Computed values

## GaSe, sheet, -0.5% uniaxial strain along a shortest lattice vector
r2SCAN meta-GGA results
theoretical E_gap: 2.54 eV

## spinel CdGa₂O₄
DFT-LDA results
theoretical E_gap: 1.64 eV
measured: band gap 3.5 eV (powder, diffuse reflectance)